At the HSE06 hybrid DFT level, a neutral interstitial hydrogen atom in As6BiK3Se12 in No. 147 (44-atom cell) shows a theoretical widest gap in the density of states around E_F of 1.040 eV, a theoretical electronic gap between occupied and empty levels of 0.613 eV, a net magnetic moment of the simulation cell (spin only) of 1 μB and a maximum site-projected spin moment of 0.232 μB.
At the HSE06+SOC level, selenium on the iodine site (site 3 of 3) in I6LuSb in No. 5 (1 in 24) shows a theoretical widest gap in the density of states around E_F of 2.087 eV, a net magnetic moment of the simulation cell (spin only) of 0.947 μB, a maximum site-projected spin moment of 0.452 μB and a maximum absolute site-resolved orbital moment m_orb of 0.057 μB.
At the HSE06 hybrid DFT level, Ru substituting for Si in SiN2 in Pa-3 (12.5% Ru) shows a theoretical widest gap in the density of states around E_F of 3.009 eV, a theoretical electronic gap between occupied and empty levels of 1.458 eV, a net magnetic moment of the simulation cell (spin only) of 2 μB and a maximum site-projected spin moment of 1.592 μB.
According to GAM, GdBiO3 in Cm has a theoretical widest gap in the density of states around E_F of 2.752 eV and a theoretical electronic gap between occupied and empty levels of 2.752 eV. Experiment gives GdBiO3 (fluorite-type cubic, Fm-3m) a band gap of 2.25 eV (powder, UV-Vis diffuse reflectance).
At the HSE06 hybrid DFT level, phosphorus on the oxygen site (5-fold site) in BaO3 in No. 41 (4.17% P) shows a theoretical widest gap in the density of states around E_F of 1.992 eV, a theoretical electronic gap between occupied and empty levels of 1.992 eV, a net magnetic moment of the simulation cell (spin only) of 1 μB and a maximum site-projected spin moment of 0.113 μB.
According to HSE06 hybrid DFT, RhGeTe in Pbca has a theoretical widest gap in the density of states around E_F of 0.725 eV and a theoretical electronic gap between occupied and empty levels of 0.725 eV.
According to HISS, a neutral selenium vacancy (site 2 of 2) in ordered Mg0.2Cd0.8S0.6Se0.4 in No. 1 (30-atom cell) has a theoretical widest gap in the density of states around E_F of 2.337 eV and a theoretical electronic gap between occupied and empty levels of 2.337 eV.
According to HSE06 hybrid DFT, AgIn3P2Se2 in No. 115 has a theoretical widest gap in the density of states around E_F of 0.946 eV and a theoretical electronic gap between occupied and empty levels of 0.946 eV.
At the HSE06 hybrid DFT level, a neutral sulfur vacancy (site 2 of 3) in Cd2Pb3S5 in No. 12 (30-atom cell) shows a theoretical widest gap in the density of states around E_F of 0.633 eV and a theoretical electronic gap between occupied and empty levels of 0.609 eV.
At the HSE06 hybrid DFT level, neutral antisite mercury on the selenium sublattice (next to 3 Hg and 1 Zn) in ordered Cd0.125Hg0.75Zn0.125Se in No. 111 (32-atom cell) shows a theoretical widest gap in the density of states around E_F of 0.258 eV and a theoretical electronic gap between occupied and empty levels of 0.258 eV.
According to HSE06 hybrid DFT, a neutral gallium vacancy (site 2 of 4) in As3BGa4Sb2 in No. 8 (30-atom cell) has a theoretical widest gap in the density of states around E_F of 0.727 eV and a theoretical electronic gap between occupied and empty levels of 0.000 eV.
According to HISS, a neutral Cl vacancy (site 3 of 3) in TaCl4 in C2/m (40-atom cell) (remark: doubtful) has a theoretical widest gap in the density of states around E_F of 1.206 eV.
According to HSE06 hybrid DFT, K2O3Pb2 in No. 199 has a theoretical widest gap in the density of states around E_F of 2.357 eV and a theoretical electronic gap between occupied and empty levels of 2.357 eV.
At the HSE06 hybrid DFT level, a neutral selenium vacancy (next to 2 Bi and 1 In) in Bi2IInSe4 in No. 12 (24-atom cell) shows a theoretical widest gap in the density of states around E_F of 1.235 eV and a theoretical electronic gap between occupied and empty levels of 1.235 eV.
According to r2SCAN meta-GGA, a neutral aluminum vacancy (next to 4 P) in ordered AlP0.75As0.25 in No. 25 (32-atom cell) has a theoretical widest gap in the density of states around E_F of 0.969 eV and a theoretical electronic gap between occupied and empty levels of 0.285 eV.
At the r2SCAN meta-GGA level, indium on the tin site in CrRbSe4Sn in No. 6 (1 in 4) shows a theoretical widest gap in the density of states around E_F of 0.220 eV and a theoretical electronic gap between occupied and empty levels of 0.000 eV.